HSE06 run on ThNF (R-3m), +0.75% biaxial strain in the (0001) plane finished: calculated electronic band gap = 3.28 eV; vs experimental value: unstrained ThNF (R-3m): band gap 3.0 eV (approximate experimental value)
HSE06 run on NiPtAg2O4 (P2/m), -3% uniaxial strain along [010] finished: calculated electronic band gap = 1.83 eV
PBEsol run on ZrAgCu4 (F-43m) finished: calculated electronic band gap = 0.00 eV
DD-r²SCANH run on Cs3KAuI2Cl (Pm) finished: calculated electronic band gap = 5.29 eV
PBEsol+DMFT run on CuF3 (R-3c), +2.4% biaxial strain in the (10-10) plane finished: calculated electronic band gap = 3.90 eV
HSE06 run on CaTiF6 (Fm-3m) finished: calculated electronic band gap = 7.07 eV
HSE06 run on ordered Ga0.5Al0.5P0.75Sb0.25 (C2), at 6 GPa finished: calculated electronic band gap = 1.60 eV
HSE06 run on InMoO4F (C2/m) finished: calculated electronic band gap = 5.47 eV
HSE06 run on CrSeTe (P3m1) finished: calculated electronic band gap = 0.00 eV
HSE06+D3(BJ) run on SnPtS2Te2 (P3m1), -1% biaxial strain in the (0001) plane finished: calculated electronic band gap = 0.00 eV
PBEsol+DMFT run on Ta5V (P4/mmm), -3% uniaxial strain along [110] finished: calculated electronic band gap = 0.00 eV
LDA run on TaNbWMo (F-43m) finished: calculated electronic band gap = 0.00 eV
HSE06 run on In2CF2 (P-3m1) finished: calculated electronic band gap = 0.47 eV
PBEsol+D3 run on Sn3SiGe (R3m) finished: calculated electronic band gap = 0.00 eV
N12 run on Ga2InAsSb2 (Imm2), +4.5% uniaxial strain along [001], other dimensions held finished: calculated electronic band gap = 0.00 eV
B1WC run on YInO3 (P6_3/mmc), on the lattice of LaInO3 finished: calculated electronic band gap = 3.01 eV; vs experimental value: unstrained YInO3 (P63cm): band gap 3.8 eV (powder, diffuse reflectance edge)
r2SCAN run on TiPtNiZn (I-4m2), -2.25% uniaxial strain along [100], other dimensions held finished: calculated electronic band gap = 0.00 eV
HSE06 run on Cs2PdCl4 (P4/mmm) finished: calculated electronic band gap = 3.42 eV
PBEsol run on Nd2AuZnSi2 (P-6m2), at 2 GPa finished: calculated electronic band gap = 0.00 eV
LDA run on ordered SrS0.5Se0.5 (R-3m) finished: calculated electronic band gap = 1.99 eV
evGW@r²SCAN run on CaTiF5 (C2/c) finished: calculated electronic band gap = 7.29 eV
GW (G₀W₀@HSE06) run on Ba2InO3Br (P4/nmm), -1% biaxial strain in the (001) plane finished: calculated electronic band gap = 3.70 eV
DD-RSH-CAM run on K5AuBr4 (C2/m) finished: calculated electronic band gap = 5.03 eV
HSE06 run on orthorhombic Bi2SiO5 (Cmc2_1) finished: calculated electronic band gap = 4.06 eV